First-principles data

Q: What does DD-RSH-CAM give for wurtzite gallium phosphide (at a pressure of 6 GPa)?
A: The calculated E_gap is 2.18 eV.
When GaP (P63mc) is measured, the band gap is 2.19 eV (nanostructure, film, 10 K, photoluminescence excitation).

Q: What does HISS give for C10H4Br4N2 (space group Cc, No. 9)?
A: The calculated E_gap is 4.59 eV.

Task: estimate the DFT-PBEsol result for TaWV2C4 (space group C2/m) (on the lattice of ZrWV2C4).
Answer: calculated E_gap 0.00 eV

Task: estimate the hybrid DFT (HSE06) result for In5Ga3As8 (space group Pmm2) (Pmm2 order with 54% unlike pairs).
Answer: calculated E_gap 0.55 eV

Q: What does mTASK give for MgZrRhIn (space group F-43m, No. 216)?
A: The calculated E_gap is 0.86 eV.

Q: What does HSE06+D3(BJ) give for C7H5BrTe2 (space group P21, No. 4)?
A: The calculated E_gap is 0.75 eV.

Q: What does rev-vdW-DF2 give for Zr2PdSi2 (space group P4/mbm, No. 127)?
A: The calculated E_gap is 0.00 eV.

Q: What does DFT (LDA) give for Ba2YZrO6 (space group C2/m, No. 12) (at a pressure of 15 GPa)?
A: The calculated E_gap is 0.00 eV.

Task: estimate the DFT-PBEsol result for Ti4C3Sn (space group R-3m, No. 166) (lattice parameters set to Ti4C3Bi values).
Answer: calculated E_gap 0.00 eV

Q: What does HSE06+D3(BJ) give for AuBr3 (gold(III) bromide) (space group P21/c, No. 14)?
A: The calculated E_gap is 1.39 eV.

Task: estimate the DFT-PBEsol result for Ag2GaBiGeO6 (space group C2).
Answer: calculated E_gap 2.02 eV

Q: What does hybrid DFT (HSE06) give for PdS (palladium sulfide) (space group P63/mmc, No. 194)?
A: The calculated E_gap is 0.00 eV.
In experiments on PdS (P42/m), the band gap is 1.6 eV (approximate, n-type).